Calculated properties

Calculations on tetragonal SrZrO<sub>3</sub> with r²SCAN yield a volume of 14.0 Å³ per atom. Measurements on SrZrO3 (Pnma) find a volume of 13.79 Å³/atom (diffraction). With GGA-PBEsol, we obtain for CuAu-type CuGaSe<sub>2</sub> a volume of 21.5 Å³ per atom. Experiment gives CuGaSe2 (I-42d) a volume of 21.76 Å³/atom (293 K, diffraction). With PET-OMAD-S (machine-learned potential), we obtain for orthorhombic Mg<sub>3</sub>Cu<sub>2</sub>Ag<sub>3</sub> (space group No. 21) a volume of 15.9 Å³ per atom. Calculations on trigonal InAlN<sub>2</sub> (space group No. 156) with GGA-PBEsol yield a volume of 12.9 Å³ per atom. With GGA-PBE, we obtain for rhombohedral TlBiSeTe (space group No. 160) a volume of 33.7 Å³ per atom. With PET-OMat-S (machine-learned potential), we obtain for orthorhombic HfSnO<sub>4</sub> (space group No. 65) a volume of 12.7 Å³ per atom. With PBE+D3(BJ), we obtain for monoclinic HfSSe (space group No. 11) a volume of 23.0 Å³ per atom. Calculations on galena (PbS) (space group No. 225) with GGA-PBE yield a volume of 27.1 Å³ per atom. As measured, it has a volume of 25.86 Å³/atom (120 K, diffraction). Calculations on orthorhombic C<sub>3</sub>Si<sub>5</sub> (space group No. 38) with PET-MAD-S 1.6 (machine-learned potential) yield a volume of 12.4 Å³ per atom. With r²SCAN, we obtain for TiGe2SiO8 (space group Pmmn) a volume of 9.2 Å³ per atom. Calculations on tetragonal Fe<sub>2</sub>Co<sub>2</sub>Ni<sub>3</sub>Pt (space group No. 107) with PET-OMat-S (machine-learned potential) yield a volume of 11.7 Å³ per atom. With LDA, we obtain for monoclinic CaBrCl (space group No. 10) a volume of 28.3 Å³ per atom.